Simulation summary

## monoclinic Ba1 F8 Sc2 (201) in C2
DFT-r2SCAN results
surface energy γ: 0.47 J m-2

## orthorhombic Ca1 Cu1 O2 in Cmmm
r²SCAN+U results
bulk modulus B$_{0}$: 127 GPa
experiment: Ca1 Cu1 O2 (P4/mmm): bulk modulus 96 GPa

## hexagonal Fe2 W1 (10$\bar{1}$0) in P6$_{3}$/mmc
DFT-r2SCAN results
E$_{vac}$ − E$_{F}$: 4.51 eV

## hexagonal Al1 C4 Ti8 in P6$_{3}$/mmc
DFT-r2SCAN results
modulus of rigidity: 81 GPa
E: 206 GPa

## triclinic Bi2 In2 Sn1 in P$\bar{1}$
r²SCAN+rVV10 results
bulk modulus B$_{0}$: 36 GPa

## monoclinic Fe2 O5 P1 in C2/c
the RPA on the spins' coupling (on r²SCAN+U's orbitals) results
RPA energy difference ΔE = E(AFM) − E(FM): -48 meV per magnetic atom

## HfMn in Fd-3m
DFT-r2SCAN results
maximum local moment m$_{max}$: 3.19 μ_B
magnetization: 0.00 T
magnitude of the spin polarization at the Fermi level: 2 %

## triclinic O5 Ta1 W1 in P$\bar{1}$
DFT-r2SCAN results
mass density: 8.90 g/cm³
formation energy ΔE$_{cp}$ relative to the most competing phases: 54 meV/atom
atomization energy per atom: 6.89 eV per atom

## monoclinic Cu1 Ga1 S1 Te1 in Cc
PBEsol with ACBN0's U's results
DFT+U band gap with Hubbard U values from ACBN0: 0.94 eV

## rhombohedral I1 O12 Tm6 in R$\bar{3}$
DFT-r2SCAN results
remark: 4f moments left out; the magnetic order is undecided
maximum local moment m$_{max}$: 0.12 μ_B
magnetization: 0.05 T
magnitude of the spin polarization at the Fermi level: 12 %

## TlSeS in C2
G0W0 with spin-orbit coupling results
calculated energy band gap: 1.52 eV

## inverse spinel magnesium orthostannate in Imma
DFT-r2SCAN results
remark: the crystal is unstable
ΔE for O$_{2}$ release: 5.61 eV per molecule

## double perovskite Ba$_{2}$YSbO$_{6}$ in Fm$\bar{3}$m
DFT-r2SCAN results
magnetic moment: 0.00 μB per atom

## anti-K2NiF4-type Ca$_{4}$As$_{2}$O
r²SCAN+rVV10 results
magnetic moment: 0.00 μB per atom

## triclinic Cs1 S4 Sb2 in P$\bar{1}$
diffusion Monte Carlo on cohesion (with LDA's fixed nodes) results
atomisation energy per atom calculated with diffusion QMC: 3.20 eV per atom

## YMnO3 in P63cm
a learned potential, Reuss's bound at 300 K, on a structure that the potential relaxed and DFT didn't results
MLFF Reuss bound on the bulk modulus at room temperature: 162.3 GPa